Sn5C3Ge2 [Imm2] was studied in PET-OMat-S (machine-learned potential), where its volume equals 20.9 Å³/atom.
Within EAM (force field), FePt2Ni [P4/mmm] (uniaxially strained by +1.2% along [001]) is found to have a volume of 12.7 Å³/atom.
MgZnSi2O6 [R3] was studied in SevenNet-l3i5 (machine-learned potential), where its volume equals 9.2 Å³/atom.
SnPbO3 [Amm2] (-1.2% biaxial strain in the (001) plane) was studied in DFT-LDA, where its volume equals 13.1 Å³/atom. In experiments on unstrained SnPbO3 (Fd-3m), the volume is 15.39 Å³/atom (diffraction).
Al2S3 [Cc] was studied in PET-OMat-S+D3(BJ) (machine-learned potential), where its volume equals 20.9 Å³/atom.
TaW7 [Cmmm] was studied in r²SCAN, where its volume equals 16.1 Å³/atom.
Within PET-OMAD-S (machine-learned potential), BiSbSe3 [Cc] ((100) in-plane biaxial strain of +1%) (remark: doubtful: it relaxed to a cell whose proportions differ from the given one's by over 8%) is found to have a volume of 27.0 Å³/atom.
w-BN ((0001) in-plane biaxial strain of -0.75%) was studied in non-SCC DFTB (tight binding), where its volume equals 6.3 Å³/atom. In the lab, unstrained BN (F-43m) shows a volume of 5.91 Å³/atom (diffraction).
MnFe3Co2Ni2 [Fmmm] was studied in GGA-PBE, where its volume equals 11.7 Å³/atom.
MnCo3 [P4/mmm] (+2% biaxial strain in the (001) plane) was studied in MACE-MPA-0 (machine-learned potential), where its volume equals 11.7 Å³/atom.
TiTaAl2 [Pmmm] (at 3 gigapascals) was studied in GGA-PBEsol, where its volume equals 15.7 Å³/atom.
Cd3PAs [P-6m2] was studied in SevenNet-l3i5 (machine-learned potential), where its volume equals 26.0 Å³/atom.
Within EAM (force field), NiCuAl3 [P3m1] is found to have a volume of 15.9 Å³/atom.
Pb5S3Se2 [R-3m] (+1.5% biaxial strain in the (0001) plane) was studied in GGA-PBEsol, where its volume equals 27.0 Å³/atom.
LaTiNO2 [I212121] was studied in GGA-PBE, where its volume equals 12.5 Å³/atom.
Nb4MnC2S4 [P2/m] was studied in GGA-PBEsol, where its volume equals 13.9 Å³/atom.
Within PET-MAD-S 1.6 (machine-learned potential), chalcopyrite CuAlS2 is found to have a volume of 18.4 Å³/atom. Experiment gives it a volume of 18.57 Å³/atom (diffraction).
Fe2ReO6 [P42/mnm] was studied in PBE+U, where its volume equals 11.0 Å³/atom.
Within rigid-ion Morse (force field), SnO2 [P6222] is found to have a volume of 24.0 Å³/atom. Experimentally, SnO2 (P42/mnm) has a volume of 11.92 Å³/atom (diffraction).
Within GGA-PBE, MgZn5O6 [P3m1] ((10-10) in-plane biaxial strain of -0.8%) is found to have a volume of 12.3 Å³/atom.
Within GGA-PBEsol, Ga3AlAs3Sb [P3m1] (-2.4% biaxial strain in the (10-10) plane) is found to have a volume of 23.5 Å³/atom.
Within rev-vdW-DF2, YSc2N3 [Immm] (at 8 gigapascals) is found to have a volume of 12.0 Å³/atom.
SnPbSTe [Pmn21] was studied in rev-vdW-DF2, where its volume equals 29.5 Å³/atom.
Within CHGNet 0.3.0+D3(BJ) (machine-learned potential), K6Si2O7 [P21/c] ((100) in-plane biaxial strain of +4.5%) is found to have a volume of 17.9 Å³/atom. Measurements on unstrained K6Si2O7 (P21/c) find a volume of 17.05 Å³/atom (diffraction).
Mn2SWO7 [P21] was studied in PBE+U, where its volume equals 15.4 Å³/atom.
Ga3PAs2 [P3m1] was studied in MS2, where its volume equals 22.2 Å³/atom.
Within GGA-PBE, rock-salt SrO [Fm-3m] (at 10 gigapascals) is found to have a volume of 16.1 Å³/atom. Experimentally, SrO (Fm-3m) at ambient pressure has a volume of 17.19 Å³/atom (298 K, diffraction).
Within GGA-PBEsol, Cd2SeTe [R3m] (-3.6% biaxial strain in the (0001) plane) is found to have a volume of 29.9 Å³/atom.
Within MACE-MPA-0 (machine-learned potential), InGaAlAs3 [P3m1] is found to have a volume of 25.4 Å³/atom.
In8PAs7 [I-42m] ((110) in-plane biaxial strain of +0.75%) was studied in GGA-PBEsol, where its volume equals 28.1 Å³/atom.
B4As3Sb [Cm] was studied in GGA-PBEsol, where its volume equals 14.7 Å³/atom.
Within DFT-LDA, CdI2-type MgI2 [P-3m1] is found to have a volume of 31.5 Å³/atom. Experiment gives it a volume of 34.18 Å³/atom (150 K, diffraction).